DFT results

Within DFT-r2SCAN, HgZnC4N4S4 (I-4) is found to have a length of lattice vector a of 11.13 Å, a crystallographic density D_x of 2.907 g/cm³ and an average nearest-neighbour interatomic distance of 1.457 Å. In experiments on it, a = 11.091 Å (X-ray diffraction). Within DFT (LDA), Zr2Co (I4/mcm) is found to have a density of states within about 0.2 eV of the Fermi energy of 1.217 states/eV per atom. Within DFT-PBEsol, orthorhombic AlIn4P3Sb2 (Imm2) is found to have an atomic volume of 28 A^3/atom. Within PET-OMat-S (machine-learned potential), TiPtZn (P4mm) is found to have a formation energy from the elements of -0.6 eV atom⁻¹.